Calculated properties

Crystal & Space group & System & expt. & Method & Remark & Result \\
\hline
SrPbSn2O6 & I-42m & -0.5% uniaxial strain along [110] & - & PBE & - & mean electron mass 0.44 electron masses \\
ZrTiGeSi$_{3}$ & C2 & (001) biaxial strain, ε$_{∥}$ = +2%, ε$_{⊥}$ = 0 & - & LDA & - & density of states within about 0.2 eV of the Fermi level 0.354 states/eV per atom; energy relative to the unstrained cell 11.40 meV/atom; mean in-plane stress, positive in tension 6.136 GPa \\
Sc$_{3}$CoC$_{4}$ & Immm & -2% biaxial strain parallel to (001) & unstrained Sc3CoC4 (Immm): volume = 11.11 Å³/atom (293 K, diffraction) & PBE & - & volume 10.8 Å³ per atom \\
low quartz (SiO$_{2}$) & - & -1% biaxial strain parallel to (0001) & - & PBEsol & - & energy relative to the unstrained cell 0.985 meV/atom; mean in-plane stress, positive in tension -0.833 GPa \\
CsKSe & F$\bar{4}$3m & - & - & r2SCAN+D4 & - & volume 44.4 Å³ per atom \\
In$_{4}$SeS$_{3}$ & P1 & +1.5% biaxial strain parallel to (001) & - & r2SCAN+D3(BJ) & - & volume 25.2 Å³ per atom \\
Ga$_{4}$Al$_{2}$PAs$_{5}$ & Cm & - & - & GFN1-xTB (tight binding) & - & volume 23.0 Å³ per atom \\
ordered Ga$_{0.25}$In$_{0.25}$Al$_{0.5}$N & P2/m & - & - & AM05 & doubtful: it includes the strain energy of another functional's geometry & energy of formation -0.47 eV per atom \\
TiRuIrAl & P4mm & P = 9 GPa & - & r2SCAN & without LO-TO splitting & top optical phonon 432 cm⁻¹ \\
YInN$_{2}$ & R$\bar{3}$m & P = 1.5 GPa & - & PET-MAD-S 1.6+D3(BJ) (machine-learned potential) & - & volume 13.3 Å³ per atom \\
Al$_{5}$PAs$_{4}$ & R3m & +1% biaxial strain parallel to (0001) & - & HSE06 & - & computed smallest direct gap 2.670 eV \\
CdZnSi$_{2}$O$_{6}$ & R3 & -1.5% axial strain in the [1$\bar{1}$00] direction & - & PBEsol & - & lattice constant c 14.54 Å; density 5.643 g/cm³; mean distance to the nearest neighbour 1.833 Å; shortest distance from Zn to its first shell of neighbours 1.956 Å; longest distance from Zn to its first shell of neighbours 1.967 Å; mean transverse strain 0.463 % \\
SiSb$_{2}$O$_{7}$ & P6$_{3}$/m & - & - & PBE & - & static permittivity 10.5 \\
infinite-layer CaCuO$_{2}$ & - & +2.4% biaxial strain parallel to (001) & - & PBE & - & volume 12.6 Å³ per atom \\
LaNi$_{2}$Si$_{2}$ & I4/mmm & - & - & PET-OMat-S (machine-learned potential) & - & volume 16.3 Å³ per atom \\
TiTa & Cmmm & -1% biaxial strain parallel to (010) & - & PBE & - & longest distance from Ti to its first shell of neighbours 2.855 Å; strain normal to the (010) plane 1.113 % \\
Ti3Hf3C4Si2 & P3m1 & - & - & SevenNet-l3i5 (machine-learned potential) & - & energy of formation -0.87 eV per atom \\
La$_{2}$O$_{3}$ & P$\bar{3}$m1 & -1.2% biaxial strain parallel to (10$\bar{1}$0) & - & PET-MAD-S 1.6 (machine-learned potential) & - & lowest optical phonon at the zone centre (negative if imaginary) 91.56 cm⁻¹ \\
MgZn$_{5}$Se$_{6}$ & P3m1 & - & - & LDA & - & energy of formation -0.75 eV per atom \\
GeSi2N4 & Pm & at 1.5 GPa & - & PBEsol & - & longest distance from Si to its first shell of neighbours 1.769 Å; change in volume -0.660 % \\
Hg$_{5}$SSe$_{2}$Te$_{2}$ & Imm2 & - & - & LDA & - & computed band gap 0.00 eV \\
rutile CrO$_{2}$ & P4$_{2}$/mnm & initial structure: rutile & volume = 9.50 Å³/atom (diffraction) & PBE & - & volume 9.7 Å³ per atom \\
GeTe & F-43m & - & GeTe (R3m): formation enthalpy = -33.5 kJ/mol & LDA & - & energy of formation 0.27 eV per atom \\
Al6PAs3Sb2 & Pmm2 & - & - & MACE-MPA-0+D3(BJ) (machine-learned potential) & - & volume 24.1 Å³ per atom \\